DFT results

ZnSnSSe in P63mc, -0.5% biaxial strain in the (0001) plane; rev-vdW-DF2; calculated minimum direct band gap 0.986 eV
hexagonal InGaO<sub>3</sub> in P6<sub>3</sub>/mmc, +2.25% shear strain between [11-20] and [0001]; DD-r²SCANH; calculated minimum direct band gap 4.347 eV [measured: unstrained InGaO3 (β-Ga2O3 type, C2/m): band gap 3.3 eV (approximate)]
tetragonal Sc<sub>2</sub>In<sub>3</sub>Ga<sub>2</sub>N<sub>7</sub> (scandium indium gallium nitride) in I4mm, at 4 GPa; HSE06; calculated minimum direct band gap 1.657 eV
Te2SbAsCl2 in Cm; HSE06+D3(BJ); calculated minimum direct band gap 1.244 eV; Hill shear modulus 18.07 GPa; E<sub>Hill</sub> 45.18 GPa; Poisson's ratio ν<sub>H</sub> in the Hill approximation 0.250
orthorhombic AlOBr in Pmmn; evGW@r²SCAN; calculated minimum direct band gap 7.997 eV
rhombohedral MgCd<sub>5</sub>ZnTe<sub>7</sub> (magnesium cadmium zinc telluride) in R3m, +2% uniaxial strain along [11-20]; r²SCAN; calculated minimum direct band gap 1.193 eV
chalcopyrite MgSiAs<sub>2</sub>, -3% biaxial strain in the (100) plane; HSE06; calculated minimum direct band gap 1.632 eV; median photon energy of the optical transitions 5.156 eV; ΔE vs. the undeformed cell 13.89 meV/atom; average in-plane stress (tensile positive) -3.247 GPa [measured: unstrained MgSiAs2 (I-42d): optical gap 1.83 eV (at an unstated temperature)]
Hf2Sn3S6Se4 in P3m1; HSE06+D3; calculated minimum direct band gap 2.026 eV; harmonic mean of the directional hole effective masses 0.332 m_e